{"compound": "trigonal ordered InP0.5Sb0.5 (11-20) surface", "space_group": "P3m1, #156", "system": "6.7 Å film", "method": "revPBE+D3(BJ)", "electron affinity [eV]": 4.0}
{"compound": "corundum-type titanium sesquioxide", "space_group": "R-3c, #167", "method": "PBE", "remark": "doubtful", "DOS within ~0.2 eV of EF [states/eV per atom]": 0.402}
{"compound": "ε-tantalum mononitride (10-10) surface", "space_group": "P-62m, #189", "system": "7.5 Å film", "method": "PBEsol", "E_surf [J m⁻²]": 3.0}
{"compound": "rhombohedral Fe1 Ni1 (10-10) surface", "space_group": "R-3m, #166", "system": "4.4 Å film", "method": "PBE", "magnetization M [Bohr magnetons per atom]": 1.8}
{"compound": "trigonal Mo1 Nb1 S8 W2", "space_group": "P3m1, #156", "method": "rVV10", "remark": "doubtful", "DOS within ~0.4 eV of EF [states/eV per atom]": 0.188}
{"compound": "AuCuAl4", "space_group": "Cmme", "method": "LDA", "remark": "doubtful", "DOS within ~0.4 eV of EF [states/eV per atom]": 0.335}
{"compound": "tetragonal CeO2 (cerium(IV) oxide)", "space_group": "I4/mmm, #139", "system": "under +1.6% of biaxial strain in the (001) plane", "experiment": "unstrained CeO2 (Fm-3m): band gap 3.2 eV (bulk)", "method": "HSE06", "calculated largest energy gap near the Fermi level [eV]": 3.274, "calculated ε(lowest unoccupied) − ε(highest occupied) [eV]": 3.274}
{"compound": "trigonal Pt1 Se4 Ti1", "space_group": "P-3m1, #164", "system": "As_{Se} defect (next to 3 Ti), 25% As", "method": "optB88-vdW", "DOS within ~0.4 eV of EF [states/eV per atom]": 0.362}
{"compound": "tetragonal ordered Sc0.6In0.4N (110) surface", "space_group": "I4/mmm, #139", "system": "9.1 Å film", "method": "PBEsol", "E_surf [J m⁻²]": 1.1}
{"compound": "tetragonal N1 Se1 Ta1", "space_group": "P4/nmm, #129", "method": "PET-OMat-S (machine-learned potential)", "shear modulus (VRH average) [GPa]": 69.64, "VRH Young's modulus [GPa]": 183.5, "C11 [GPa]": 276.0, "C12 [GPa]": 141.2, "C13 [GPa]": 114.1, "C33 [GPa]": 229.2}
{"compound": "Au2AgPd5In2", "space_group": "Pm", "method": "SevenNet-l3i5 (machine-learned potential)", "transverse sound velocity vt of the polycrystalline aggregate [km s⁻¹]": 1.592, "θD from elastic constants [K]": 205.7}
{"compound": "monoclinic ordered W0.5Mo0.5S2", "space_group": "C2/m, #12", "system": "ultrathin sheet, 2 layers", "experiment": "bulk W0.5Mo0.5S2 (alloy, P63/mmc): smallest direct gap 1.92 eV (80 K, reflectance)", "method": "HSE06", "calculated minimum direct band gap [eV]": 2.255}
{"compound": "SnGe3Se8", "space_group": "P-4", "system": "In substituting for Ge (site 1 of 2), 1 in 6", "method": "PBEsol", "a-axis length [angstrom]": 5.669, "unit-cell parameter c [angstrom]": 10.20, "⟨d⟩ from the doped site to its 4 NNs [angstrom]": 2.583, "volume change per atom [%]": -1.583}
{"compound": "γ-GaSe", "space_group": "R3m", "system": "Cl substituting for Se (site 1 of 2), under -1% of biaxial strain in the (0001) plane, 1 in 14", "method": "PBE+D3(BJ)", "ΔE_sub [eV]": 0.8}
{"compound": "orthorhombic K1 O6 Ti1 Zr2", "space_group": "Amm2, #38", "method": "r²SCAN", "highest spin magnetic moment among all atomic sites [Bohr magnetons]": 0.715}
{"compound": "ZnWO4", "space_group": "P2/c", "system": "N substituting for O (3-fold site), 12.5% N", "method": "B3LYP", "calculated ε(lowest unoccupied) − ε(highest occupied) [eV]": 2.326, "total spin magnetic moment of the cell [Bohr magnetons]": 1, "highest spin magnetic moment among all atomic sites [Bohr magnetons]": 0.568}
{"compound": "orthorhombic Si2 Ta1 Ti1 (100) surface", "space_group": "Immm, #71", "system": "8.9 Å film", "method": "WC", "remark": "doubtful: it includes the strain energy of another functional's geometry", "E_surf [J m⁻²]": 2.3}
{"compound": "orthorhombic Ag2 Sr1", "space_group": "Imma, #74", "system": "Hf_{Sr} defect, 1 in 8", "method": "r²SCAN", "a-axis length [angstrom]": 4.832, "cell parameter along the b axis [angstrom]": 7.646, "unit-cell parameter c [angstrom]": 8.059, "⟨d⟩ from the doped site to its 16 NNs [angstrom]": 3.440, "volume change per atom [%]": -2.966}
{"compound": "monoclinic Ge1 Si3 Sn2 (010) surface", "space_group": "Cm, #8", "system": "4.1 Å film, hydrogen-capped", "method": "PBE", "electron affinity [eV]": 3.2}
{"compound": "orthorhombic ordered Ga0.25Al0.75N", "space_group": "C222, #21", "system": "V_{Ga}^0 defect, under -2.4% of biaxial strain in the (110) plane ({100} on the underlying cubic axes), 32-atom cell", "experiment": "Ga0.25Al0.75N (alloy, wurtzite, P63mc): band gap 5.25 eV (film, 300 K, deep-UV photoluminescence)", "method": "PBEsol", "calculated largest energy gap near the Fermi level [eV]": 1.944, "calculated ε(lowest unoccupied) − ε(highest occupied) [eV]": 0.245}
{"compound": "cubic Nb1 V1", "space_group": "Pm-3m, #221", "method": "PBE", "density [g/cm3]": 7.541, "average nearest-neighbor distance ⟨dNN⟩ [angstrom]": 2.740, "average distance between V and its 8 nearest neighbours [angstrom]": 2.740, "average distance between Nb and its 8 nearest neighbours [angstrom]": 2.740}
{"compound": "CeSi", "space_group": "Pnma", "experiment": "volume 24.42 Å³/atom (diffraction)", "method": "PET-OMat-S (machine-learned potential)", "atomic volume [Å³/atom]": 23}
{"compound": "hexagonal ordered Si0.5Ge0.5 (0001) surface", "space_group": "P63/mmc, #194", "system": "19.3 Å film, hydrogen-capped", "method": "PBEsol", "film thickness t between the outermost non-hydrogen atom centers [angstrom]": 16.72, "smallest separation between two non-hydrogen atoms [angstrom]": 2.342}
{"compound": "hexagonal AlN (aluminium nitride)", "space_group": "P-6m2, #187", "experiment": "AlN (wurtzite, P63mc): band gap 6.1 eV (0 K)", "method": "r2SCAN+rVV10", "calculated band gap Eg [eV]": 2.4}
{"compound": "cubic Nb (niobium metal)", "space_group": "Im-3m, #229", "system": "(001) surface, 11.6 Å film", "method": "revPBE", "DOS within ~0.2 eV of EF [states/eV per atom]": 1.312}
{"compound": "Li3AsO4", "space_group": "Pmn21", "system": "neutral O vacancy (site 1 of 3), 32-atom cell, from the pure elements", "method": "r2SCAN+D4", "remark": "doubtful: it includes the strain energy of another functional's geometry", "formation energy [eV]": 3.6}
{"compound": "tetragonal N1 Nb1 O1 (100) surface", "space_group": "I41md, #109", "system": "7.8 Å film", "method": "PBEsol", "average nearest-neighbor distance ⟨dNN⟩ [angstrom]": 1.914, "distance between the top and bottom atomic planes of the slab [angstrom]": 6.204, "shortest interatomic distance d_min [angstrom]": 1.849}
{"compound": "L12 FeNi3 (111) surface", "space_group": "Pm-3m, #221", "system": "8.1 Å film", "method": "MEAM (force field)", "E_surf [J m⁻²]": 1.9}
{"compound": "C49 titanium disilicide (001) surface", "space_group": "Cmcm, #63", "system": "8.8 Å film", "method": "PBE", "remark": "doubtful: it includes the strain energy of another functional's geometry", "E_surf [J m⁻²]": 1.5}
{"compound": "CsCl-type potassium bromide", "system": "V_{K}^0 defect, 32-atom cell, K-rich", "method": "LDA", "remark": "doubtful: it includes the strain energy of another functional's geometry", "formation energy [eV]": 4.4}
{"compound": "tetragonal ordered Ta0.75Nb0.25C (110) surface", "space_group": "P4/mmm, #123", "system": "11.2 Å film", "method": "PET-MAD-S 1.6 (machine-learned potential)", "E_surf [J m⁻²]": 1.5}
{"compound": "rhombohedral LiBiO3 (lithium bismuthate)", "space_group": "R-3, #148", "system": "V_{Bi}^0 defect, 40-atom cell", "method": "HSE06", "calculated ε(lowest unoccupied) − ε(highest occupied) [eV]": 1.234, "total spin magnetic moment of the cell [Bohr magnetons]": 5, "highest spin magnetic moment among all atomic sites [Bohr magnetons]": 0.721}